Simulation summary

SnGeSi14 (Cm) / GFN1-xTB (tight binding) / K0 81 GPa
AlSc4N5 (I4/m), O replacing N (ON) (next to 2 Al and 4 Sc), 1 in every 15 substituted / PBE / theoretical width of the largest electronic gap close to EF 0.407 eV / theoretical ε(lowest unoccupied) − ε(highest occupied) 0.000 eV
orthorhombic germanium monosulfide (Pnma), two-dimensional crystal, 2 layers thick / PBEsol / electron affinity (EA) 3.55 eV [observed: GeS (Pnma): electron affinity = 4.11 eV (photoemission ionisation energy minus band gap)]
BaCoNiAs2 (I-4m2), (100) surface, 4.0 Å film / PBE / magnetization M 0.23 μ_B/atom
TaNb5P6 (Imm2), (010) surface, 15.1 Å film / PBE / work function 4.59 eV
MnIrSi (010) (Pnma), 3.9 Å thick / PBE / average nearest-neighbor distance 2.445 Å / film thickness t from the outermost nuclear positions 2.399 Å / shortest interatomic contact 2.372 Å
rhodium ditelluride (RhTe2) (Pnnm), (100) slab, 8.1 Å thick / PBEsol / work function 4.64 eV
wurtzite cadmium telluride (11-20) (P63mc), 9.2 Å thick / SCAN / ionization potential 5.63 eV [observed: CdTe (phase not stated): ionisation energy = 5.78 eV (p-type, quoted as hole affinity)]
Ta9Co2S6 (P-62m) / PBE / lattice parameter a 10.28 Å / cell parameter along the c axis 3.346 Å / ρ 10.52 g/cm³ / average nearest-neighbor distance 2.463 Å / average distance from Co to its 6 nearest neighbors 2.485 Å
Y3BiO4S2 (Amm2) / PBEsol / εs 54.2
CuAl3 (Pm-3m), (111) surface, 11.2 Å film / PBEsol / average nearest-neighbor distance 2.661 Å / film thickness t from the outermost nuclear positions 8.911 Å / shortest interatomic contact 2.616 Å
Sn2Si3CGe4 (Cm), (010) surface, 7.8 Å film / PBE / specific surface energy 0.61 J/m^2